{"formula": "Cs3SeO4F", "sg": "No. 215", "xc": "r²SCAN", "remark": "doubtful: two programs disagree under PBEsol; without LO-TO splitting", "ω_max(Γ) [cm⁻¹]": 849}
{"formula": "wurtzite ZnTe", "sg": "No. 186", "case": "+1.5% strain along the [11-20] axis, no transverse cell relaxation", "experiment": "unstrained ZnTe (zinc blende, F-43m): highest zone-centre phonon 177 cm⁻¹ (single crystal, 300 K, off-resonance Raman)", "xc": "GGA-PBEsol", "remark": "without LO-TO splitting", "ω_max(Γ) [cm⁻¹]": 180}
{"formula": "Ca2SrO3", "sg": "No. 164", "xc": "GGA-PBEsol", "remark": "without LO-TO splitting", "ω_max(Γ) [cm⁻¹]": 492}
{"formula": "ordered CdS0.4Se0.6", "sg": "No. 119", "xc": "GGA-PBEsol", "remark": "without LO-TO splitting", "ω_max(Γ) [cm⁻¹]": 273}
{"formula": "MgTi2O4", "sg": "Fd-3m", "xc": "HSEsol", "remark": "without LO-TO splitting", "ω_max(Γ) [cm⁻¹]": 656}
{"formula": "PbMg2SiP4", "sg": "No. 82", "xc": "PET-OMat-S (machine-learned potential)", "remark": "without LO-TO splitting", "ω_max(Γ) [cm⁻¹]": 446}
{"formula": "ZnCu2SiS2Te2", "sg": "No. 5", "case": "biaxially strained by +1.5% in the (001) plane", "xc": "HSE", "remark": "without LO-TO splitting", "ω_max(Γ) [cm⁻¹]": 470}
{"formula": "ZrHf2S4Te2", "sg": "No. 156", "case": "P = 1 GPa", "xc": "r2SCAN+D3(BJ)", "remark": "without LO-TO splitting", "ω_max(Γ) [cm⁻¹]": 321}
{"formula": "Ag2CdSiSeTe3", "sg": "Cm", "xc": "r²SCAN", "remark": "without LO-TO splitting", "ω_max(Γ) [cm⁻¹]": 373}
{"formula": "Ca4TeSeF4", "sg": "Cmmm", "xc": "optPBE-vdW", "remark": "without LO-TO splitting", "ω_max(Γ) [cm⁻¹]": 367}
{"formula": "Y2SSeH2", "sg": "No. 164", "xc": "MACE-MPA-0+D3(BJ) (machine-learned potential)", "remark": "without LO-TO splitting", "ω_max(Γ) [cm⁻¹]": 1117}
{"formula": "cubic perovskite BaMoO3", "sg": "Pm-3m", "case": "+3.6% biaxial strain in the (001) plane, other dimensions held", "xc": "PBEsol+U", "remark": "without LO-TO splitting", "ω_max(Γ) [cm⁻¹]": 517}
{"formula": "ZrS3", "sg": "No. 11", "case": "-3% uniaxial deformation along [010]", "experiment": "unstrained ZrS3 (monoclinic ZrS3 type, P21/m): highest zone-centre phonon 527 cm⁻¹ (Raman spectroscopy)", "xc": "rVV10", "remark": "without LO-TO splitting", "ω_max(Γ) [cm⁻¹]": 498}
{"formula": "ordered Mg1.5Hg0.5MnS3", "sg": "No. 156", "xc": "HSE", "remark": "not the ground state; without LO-TO splitting", "ω_max(Γ) [cm⁻¹]": 397}
{"formula": "Ga3AlP2As2", "sg": "P3m1", "case": "+2.4% uniaxial strain along [1-100]", "xc": "GGA-PBEsol", "remark": "without LO-TO splitting", "ω_max(Γ) [cm⁻¹]": 412}
{"formula": "HfS", "sg": "No. 109", "case": "biaxially strained by -3% in the (001) plane", "xc": "AM05", "remark": "without LO-TO splitting", "ω_max(Γ) [cm⁻¹]": 375}